{"compound": "Co2CuAl3", "space_group": "C2/m", "method": "PBEsol", "density of states within about 0.2 eV of the Fermi level [states/eV per atom]": 0.628, "spin polarisation near the Fermi level [%]": -28.56, "largest spin moment on one atom [μB]": 0.567}
{"compound": "wurtzite GaAs", "space_group": "P63mc", "method": "WC", "remark": "without LO-TO splitting", "highest zone-center phonon [cm-1]": 268, "experiment": "GaAs (P63mc): highest zone-centre phonon = 267 cm⁻¹ (nanostructure, Raman scattering at room temperature)"}
{"compound": "ε-lutetium sulfide", "method": "TPSS", "remark": "doubtful: the result may have an error that comes from the set-up or the analysis", "volume [Å³/atom]": 22}
{"compound": "B3N2P", "space_group": "Imm2", "system": "-1.6% uniaxial strain along [100]", "method": "GFN1-xTB (tight binding)", "volume [Å³/atom]": 8}